Calculated properties

In experiments on TbFeO3 (Pnma), the electronic permittivity is 4.81 (orthorhombic perovskite, single crystal, along c, 300 K, infrared reflectivity fit). PBE0 gives orthorhombic perovskite terbium orthoferrite an electronic permittivity of 4.97.
When KCoF3 (Pm-3m) is measured, the electronic permittivity is 2.18 (infrared reflectivity fit). HSE06 predicts that perovskite KCoF3 in Pm-3m (on the r2SCAN+U structure) (remark: on the structure from r²SCAN+U) has an electronic permittivity of 2.25.
When SnSe (Pnma) is measured, the electronic permittivity is 16 (single crystal, along c, 295 K, far-infrared reflectance). r²SCANh predicts that α-SnSe in Pnma has an electronic permittivity of 12.0.
Experiment gives Cr2O3 (R-3c) an electronic permittivity of 6.5 (square of refractive index). r²SCAN+U with independent particles and HSE06's gap predicts that α-chromium sesquioxide (using the r2SCAN+U-optimized structure) has an electronic permittivity of 5.11.